rhombohedral HfZrMo3Cr in R3m, #160 | HSEsol+SOC | theoretical band-gap energy: 0.00 eV
orthorhombic ordered TlI0.5Cl0.5 in Amm2, #38, +1% biaxial strain in the (001) plane | DFT-HSE06 | theoretical band-gap energy: 2.34 eV
cubic TiMo2Mn in F-43m, #216, on the lattice of WMo2Mn | DFT-r2SCAN | theoretical band-gap energy: 0.00 eV
trigonal KTlS in P3m1, #156 | DFT-r2SCAN | theoretical band-gap energy: 1.94 eV
rock-salt CaO in Fm-3m, #225 | B3LYP | theoretical band-gap energy: 5.65 eV; vs experimental value: band gap = 7.0 eV
trigonal HfTiSnO6 in P312, #149, at 4.5 GPa | DFT-HSE06 | theoretical band-gap energy: 3.73 eV
monoclinic ordered Mo0.75W0.25O3 in Cm, #8, at 6 GPa | DFT-HSE06 | theoretical band-gap energy: 2.29 eV
BaCaTe2 in P4/mmm | DFT-HSE06 | theoretical band-gap energy: 2.32 eV
trigonal Cd3Mg3S5Te in P3m1, #156 | DFT-HSE06 | theoretical band-gap energy: 1.07 eV
orthorhombic AlAsO4 in Cmmm, #65 | DFT-HSE06 | theoretical band-gap energy: 3.53 eV
rhombohedral CaHgBr2 in R-3m, #166 | DFT-HSE06 | theoretical band-gap energy: 3.82 eV
Y2PdCuAl4 in Amm2 | DFT-HSE06 | theoretical band-gap energy: 0.00 eV